DFT results

SrNi2(AsO4)2 (space group R-3), start: r²SCAN
functional: G0W0 from r2SCAN
G0W0 quasiparticle band gap (r2SCAN starting point): 4.56 eV
minimum spin-conserving direct band gap (r2SCAN+G0W0): 4.69 eV
exchange splitting of the conduction band minimum from G0W0 on top of r2SCAN: 0.00 eV
energy separation between the spin-up and spin-down valence band maxima in single-shot GW starting from r2SCAN: 0.00 eV

rhombohedral BiMg2FeO6 (space group R3), start: r²SCAN
functional: G0W0 from r2SCAN
G0W0 quasiparticle band gap (r2SCAN starting point): 2.22 eV
minimum spin-conserving direct band gap (r2SCAN+G0W0): 2.22 eV
exchange splitting of the conduction band minimum from G0W0 on top of r2SCAN: 0.00 eV
energy separation between the spin-up and spin-down valence band maxima in single-shot GW starting from r2SCAN: 0.00 eV

La2MnTiO6 (space group P21/c), start: r²SCAN
functional: G0W0 from r2SCAN
G0W0 quasiparticle band gap (r2SCAN starting point): 2.98 eV
minimum spin-conserving direct band gap (r2SCAN+G0W0): 2.98 eV
exchange splitting of the conduction band minimum from G0W0 on top of r2SCAN: 0.00 eV
energy separation between the spin-up and spin-down valence band maxima in single-shot GW starting from r2SCAN: 0.00 eV

orthorhombic SrV2O5 (space group Pmmn), start: r²SCAN
functional: G0W0 from r2SCAN
G0W0 quasiparticle band gap (r2SCAN starting point): 2.55 eV
minimum spin-conserving direct band gap (r2SCAN+G0W0): 2.60 eV
exchange splitting of the conduction band minimum from G0W0 on top of r2SCAN: 0.00 eV
energy separation between the spin-up and spin-down valence band maxima in single-shot GW starting from r2SCAN: 0.00 eV

FeNbO4 (space group C2/m), start: r²SCAN
functional: G0W0 from r2SCAN
G0W0 quasiparticle band gap (r2SCAN starting point): 3.06 eV
minimum spin-conserving direct band gap (r2SCAN+G0W0): 3.18 eV
exchange splitting of the conduction band minimum from G0W0 on top of r2SCAN: 0.00 eV
energy separation between the spin-up and spin-down valence band maxima in single-shot GW starting from r2SCAN: 0.00 eV
lab value: FeNbO4 (alloy, Pbcn): band gap 2.08 eV (photoelectrochemical spectral response)

inverse spinel NiAl2O4 (space group Imma), start: r²SCAN
functional: G0W0 from r2SCAN
G0W0 quasiparticle band gap (r2SCAN starting point): 5.35 eV
minimum spin-conserving direct band gap (r2SCAN+G0W0): 5.35 eV
exchange splitting of the conduction band minimum from G0W0 on top of r2SCAN: 0.00 eV
energy separation between the spin-up and spin-down valence band maxima in single-shot GW starting from r2SCAN: 0.00 eV
lab value: NiAl2O4 (spinel, Fd-3m): optical gap 3.34 eV (ceramic, 298 K, direct-transition plot, UV-Vis absorption)

monoclinic NiWO4 (space group P2/c), start: r²SCAN
functional: G0W0 from r2SCAN
G0W0 quasiparticle band gap (r2SCAN starting point): 3.48 eV
minimum spin-conserving direct band gap (r2SCAN+G0W0): 3.55 eV
exchange splitting of the conduction band minimum from G0W0 on top of r2SCAN: 0.00 eV
energy separation between the spin-up and spin-down valence band maxima in single-shot GW starting from r2SCAN: 0.00 eV
lab value: band gap 3.0 eV (monoclinic wolframite, powder, 300 K, optical absorption)

spinel CdFe2O4, start: r²SCAN
functional: G0W0 from r2SCAN
G0W0 quasiparticle band gap (r2SCAN starting point): 2.83 eV
minimum spin-conserving direct band gap (r2SCAN+G0W0): 2.84 eV
exchange splitting of the conduction band minimum from G0W0 on top of r2SCAN: 0.00 eV
energy separation between the spin-up and spin-down valence band maxima in single-shot GW starting from r2SCAN: 0.00 eV
lab value: band gap 2.3 eV

monoclinic ZnNiGe2O6 (space group C2/c), start: r²SCAN
functional: G0W0 from r2SCAN
G0W0 quasiparticle band gap (r2SCAN starting point): 3.56 eV
minimum spin-conserving direct band gap (r2SCAN+G0W0): 3.56 eV
exchange splitting of the conduction band minimum from G0W0 on top of r2SCAN: 0.00 eV
energy separation between the spin-up and spin-down valence band maxima in single-shot GW starting from r2SCAN: 0.00 eV

ilmenite-type NiMnO3, start: r²SCAN
functional: G0W0 from r2SCAN
G0W0 quasiparticle band gap (r2SCAN starting point): 2.42 eV
minimum spin-conserving direct band gap (r2SCAN+G0W0): 2.48 eV
exchange splitting of the conduction band minimum from G0W0 on top of r2SCAN: 0.11 eV
energy separation between the spin-up and spin-down valence band maxima in single-shot GW starting from r2SCAN: 0.29 eV
lab value: NiMnO3 (rhombohedral, R-3): band gap 2.2 eV (nanostructure, UV-visible absorption)